Simulation summary

fluorite-type erbium dihydride / r²SCAN / electronic DOS in a window of about ±0.2 eV centered on the Fermi energy 2.225 states/eV per atom / average band velocity magnitude at E$_F$ 0.553 10⁵ m/s / spin polarization ratio near the Fermi energy -89.79 % / largest local spin magnetic moment μ$_{spin}$ 2.675 μ_B; vs experiment: ordered moment 2.75 μB (powder, for Er, 166Er Mössbauer hyperfine field)
Ta$_4$Mo [No. 166] / PBEsol / electronic DOS in a window of about ±0.2 eV centered on the Fermi energy 1.038 states/eV per atom
Hf$_4$AgGaN$_2$ [No. 187] / PBEsol / electronic DOS in a window of about ±0.2 eV centered on the Fermi energy 0.428 states/eV per atom / shear modulus (VRH average) 80.45 GPa / VRH Young's modulus 207.7 GPa / single-crystal elastic constant C11 289.1 GPa / single-crystal elastic constant C12 93.93 GPa / single-crystal elastic constant C13 113.5 GPa
PtCuGa$_4$ [No. 123] / WC / electronic DOS in a window of about ±0.2 eV centered on the Fermi energy 0.316 states/eV per atom
ScPt$_5$S [No. 123] / r²SCAN / electronic DOS in a window of about ±0.2 eV centered on the Fermi energy 0.422 states/eV per atom
CaAg$_5$ [No. 191] / MS-B86bl / electronic DOS in a window of about ±0.2 eV centered on the Fermi energy 0.373 states/eV per atom
WMoRuPt [No. 40], in the unit cell of NbMoRuPt / r²SCAN / electronic DOS in a window of about ±0.2 eV centered on the Fermi energy 0.706 states/eV per atom
PtIr2Cu3 [P-6m2], +2.25% biaxial strain in the (0001) plane, other dimensions held / r2SCAN+SOC / electronic DOS in a window of about ±0.2 eV centered on the Fermi energy 1.032 states/eV per atom / E$_{strained}$ − E$_{unstrained}$ 24.32 meV per atom / half-trace of the in-plane stress tensor (compression negative) 11.89 GPa